DFT results

We ran DFT-PBEsol on alpha-Ca and found that its DOS near EF (about ±0.4 eV) is 1.176 states/eV per atom. We ran r2SCAN+D3(BJ) on a neutral arsenic-on-indium antisite defect (As_In) (next to 3 As and 1 P) in InGaPAs (space group P1) (24 atoms/cell) and found that its theoretical energy of the lowest unoccupied state relative to the highest occupied state is 0.000 eV. We ran DFT-PBEsol on MoN (space group I4/mmm) and found that its unit cell dimension a is 2.825 Å, its unit-cell parameter c is 11.41 Å, its theoretical density is 8.020 g/cm³, its average nearest-neighbor distance is 2.063 Å and its shortest interatomic distance is 2.063 Å. Measurements on MoN (hexagonal) find a density of 9.2 g/cm³ (298 K). We ran DFT-r2SCAN on the (110) L10 NiCu surface (space group P4/mmm) (d_slab = 6.9 Å) (remark: doubtful) and found that its DOS near EF (about ±0.2 eV) is 1.198 states/eV per atom. When an atomically thin sheet of PbSnI6 (space group R3) (number of layers: 2) is calculated with PET-OMAD-S+D3(BJ) (machine-learned potential), the cleaving energy is 0.40 J m-2. We ran rev-vdW-DF2 on a neutral S vacancy (site 1 of 3) in Ta2PdS6 (space group C2/m) (27-atom cell) and found that its mean radial displacement of the defect's first coordination shell (positive outward) is 0.138 Å and its max. displacement of host atoms is 0.272 Å. When an atomically thin sheet of Pt4SSe7 (space group Pm) (thickness 1 layer) is calculated with rev-vdW-DF2 (remark: doubtful), the ionisation energy is 6.01 eV. We ran DFT-PBE on an atomically thin sheet of ZrSe2 (space group P63/mmc) (number of layers: 3) and found that its ionisation energy is 5.77 eV. As measured, ZrSe2 (P-3m1) has an ionisation energy of 6.12 eV (single crystal, (001) face, photoemission). We ran DFT-PBEsol on Al2SbAs (space group P-4m2) and found that its unit cell dimension a is 4.190 Å and its unit-cell parameter c is 5.926 Å. When PtAgCuZn (space group Pmm2) is calculated with DFT-r2SCAN, the formation energy is -0.13 eV/atom. We ran HSE06@PBE on the (11-20) wurtzite ZnTe surface (space group P63mc) (d_slab = 4.2 Å) and found that its E_vac − E_CBM is 2.53 eV. In experiments on ZnTe (F-43m), the electron affinity is 3.5 eV (300 K). When Zn2SSe (space group P63mc) is calculated with DFT-PBE, the volume is 21.8 Å³ per atom.